Calculations on cubic Pb2ScNbO6 (Fm-3m, no. 225) with r2SCANh yield a volume of 13 Å³/atom.

With r2SCAN+U, we obtain for Cl6 Li1 Rb2 V1 (R-3m, no. 166) a volume of 25 Å³/atom.

Calculations on α-Mg3Bi2 (P-3m1) with PBE yield a volume of 29 Å³/atom.

With r2SCAN+U+rVV10, we obtain for Cl6 Mn1 Pd1 (P-31m, no. 162) a volume of 25 Å³/atom.

In experiments on Ca3CrN3 (Cmcm), the volume is 15.72 Å³/atom (diffraction). Calculations on Ca3CrN3 (R-3) with r2SCAN+rVV10 yield a volume of 15 Å³/atom.

With HSE06, we obtain for SrB2O3F2 (P21) a volume of 10 Å³/atom.

With r2SCAN, we obtain for Al1 B2 Mn2 Pt1 Rh4 (P4/mbm, no. 127) a volume of 13 Å³/atom.

Calculations on C2 Ca2 S1 (P4/nmm, no. 129) with r2SCAN yield a volume of 19 Å³/atom.